Computed values

BaAgP (P6̄m2) by DFT-HSE06 -> V/N 26 Å3/atom [lab value: BaAgP (P63/mmc): volume = 25.76 Å³/atom (diffraction)]